In₃AlP₄ (space group Amm2) (-1% uniaxial strain along [010]) was studied in HSE06@PBE, where its calculated bandgap energy equals 1.68 eV. Experimentally, In3AlP4 (alloy, P63mc) has a band gap of 2.05 eV (nanostructure, 300 K, cathodoluminescence).
Within DFT-LDA, Al₂B₂N₃P (space group Pmm2) is found to have a calculated bandgap energy of 1.13 eV.
Pb₂CaMoO₆ (space group Fm-3m) was studied in HSE06@PBE, where its calculated bandgap energy equals 3.51 eV.
Rb₂HgF₄ (space group I4/mmm) (at 0.5 GPa) was studied in HSE06@PBE, where its calculated bandgap energy equals 3.64 eV.